At the r²SCAN level, ZrMnGe in Pnma shows a volume of 17.1 Å³/atom.

In experiments on GeS2 (I-42d), the volume is 22.88 Å³/atom (diffraction). According to r²SCAN, GeS2 in No. 137 has a volume of 23.3 Å³/atom.

According to r²SCAN, Mg18Pb11O40 in No. 12 has a volume of 12.2 Å³/atom.

According to r2SCAN+rVV10, PtSeO5 in No. 14 has a volume of 10.5 Å³/atom.

At the r2SCAN+rVV10 level, InTbSb2 in No. 156 shows a volume of 32.0 Å³/atom.

According to r²SCAN, ScZn2Ga in Cmcm has a volume of 16.5 Å³/atom.

At the r²SCAN level, Zr2GeO6 in P21/c shows a volume of 10.8 Å³/atom.

According to r²SCAN, Au2VN in No. 156 has a volume of 13.2 Å³/atom.

According to r²SCAN, Sc2Zn2O5 in No. 9 has a volume of 11.6 Å³/atom.

At the r²SCAN level, Zn2Ag2O5 in No. 5 shows a volume of 13.7 Å³/atom.

At the r²SCAN level, AgIr2Cr in No. 194 shows a volume of 14.5 Å³/atom.

According to r²SCAN, Ti2MoTe4 in P21/m has a volume of 24.8 Å³/atom.

In experiments on VSi2 (P6422), the volume is 12.82 Å³/atom (diffraction). At the r²SCAN level, VSi2 in No. 139 shows a volume of 12.6 Å³/atom.

According to r2SCAN+U, FeZrO4 in No. 7 has a volume of 11.0 Å³/atom.

At the r²SCAN level, CaBe5P4 in P63mc shows a volume of 14.7 Å³/atom.

According to r²SCAN, Fe4LuSi2 in No. 58 has a volume of 13.6 Å³/atom.

At the r²SCAN level, In3NiCo in No. 21 shows a volume of 18.0 Å³/atom.

According to r²SCAN, ZnRu2Ba2Sb4 in No. 115 has a volume of 26.8 Å³/atom.

At the r²SCAN level, In4Si in No. 63 shows a volume of 25.4 Å³/atom.

According to r²SCAN, AuGeN in No. 166 has a volume of 14.6 Å³/atom.

According to r²SCAN, PdCu2GeO5 in No. 10 has a volume of 10.6 Å³/atom.

At the r2SCAN+U level, MnInO5B in No. 158 shows a volume of 10.0 Å³/atom.

According to r²SCAN, AgTiNbO5 in P-1 has a volume of 13.4 Å³/atom.

According to r²SCAN, FeNi5Ge2 in I41/amd has a volume of 11.3 Å³/atom.